Computed values

compound	symmetry	case	method	remark	result	experiment
CsS2	Cm	-	r2SCAN+rVV10	-	density 3.29 g/cm³; cohesive energy 3.15 eV/atom	-
Pt3Sr2Ba	Cmcm	-	r2SCAN+rVV10	-	bulk modulus 54 GPa; shear modulus 24 GPa; Young's modulus 62 GPa	-
Zr3Si5/Si (doping 2.5 × 10²⁰ cm⁻³)	-	-	VASP (PBE)	-	electron barrier -0.0976 eV; Fermi level's depth in the slab's own bands 0.098 eV; log10 of the p-type contact resistivity -8.05 Ω cm²	-
ullmannite-type PdSbS	P213	-	r2SCAN+rVV10	-	calculated band gap 0.0 eV	-
NbPt3	Pmmn	-	r2SCAN meta-GGA	-	volume 16 Å³/atom	NbPt3 (P21/m): volume 15.35 Å³/atom (diffraction)
H–Si–O–Si–PH2 dimer configuration	-	-	Quantum ESPRESSO (PBE, equivalent core)	-	O 1s shift -0.85 eV; Si 2p shift of the left atom 1.08 eV; Si 2p shift of the right atom 1.23 eV	-
IrGa	P213	(210) surface	r2SCAN meta-GGA	-	surface energy 1.8 J/m2	-
Tb3Cu4Si4	Immm	-	r2SCAN meta-GGA	4f moments left out	net magnetic moment 0.0 μB/atom	-